PdS$_2$V in R$\bar{3}$m | PET-OMat-S (machine-learned potential) | lowest optical phonon at the zone centre (negative if imaginary): 90.41 cm⁻¹
Cd$_2$GeTe$_4$ in I$\bar{4}$ | PBEsol | volume: 32 Å³ per atom
CoPt in P4/nmm, at the lattice parameters of RuPt | r2SCAN | net moment: 1.1 μB per atom [experiment: unstrained CoPt (CuAu type, P4/mmm): saturation moment per atom 1 μB (0 K, ordered state)]
Ag$_2$Cl$_4$Zn in I$\bar{4}$ | r2SCAN | energy of formation: -0.9 eV per atom
Al$_5$As$_2$P$_2$Sb in R3m, P = 3 GPa | r2SCAN (remark: without LO-TO splitting) | top optical phonon: 472 cm⁻¹
Cs$_3$NaSe in Pm$\bar{3}$m | SOGGA | volume: 67 Å³ per atom
GeP$_2$Zn in P$\bar{4}$m2, (001) in-plane biaxial strain of +1% | PET-MAD-S 1.6 (machine-learned potential) | volume: 20 Å³ per atom [experiment: unstrained GeP2Zn (I-42d): volume 20.05 Å³/atom (diffraction)]
IrN$_2$ in P2$_1$/c, (010) in-plane biaxial strain of -1.2% | r2SCAN | volume: 9 Å³ per atom
Hf3TaSe6Te2 in P2/m | r2SCAN (remark: doubtful: it includes the strain energy of another functional's geometry) | energy of formation: -1.2 eV per atom
MgCu2GeTe4 in I-42m | PBEsol | energy of formation: -0.2 eV per atom
IrMgRhTi in F$\bar{4}$3m | HSE06 | Poisson's ratio (Hill average): 0.258 | longitudinal speed of sound in a polycrystal: 5.831 km/s | transverse speed of sound in a polycrystal: 3.328 km/s | elastic Debye temperature: 453.1 K
AlKO$_2$ in I$\bar{4}$2d | M06-SX | calculated band gap: 6.2 eV
B$_2$Ru$_2$Tb in I4/mmm, -1.5% uniaxial strain parallel to [110] | HSEsol | density of states within about 0.2 eV of the Fermi level: 0.270 states/eV per atom | spin polarisation near the Fermi level: 8.90 % | largest spin moment on one atom: 6.054 μB
Co$_6$MoNb in P4/mmm | PBEsol (remark: without LO-TO splitting) | top optical phonon: 251 cm⁻¹
ordered ZrS$_{1.5}$Te$_{0.5}$ in P3m1 | rVV10 | lowest optical phonon at the zone centre (negative if imaginary): 26.31 cm⁻¹
TiNbAgAl5 in P4/mmm | r2SCAN | density of states within about 0.2 eV of the Fermi level: 0.704 states/eV per atom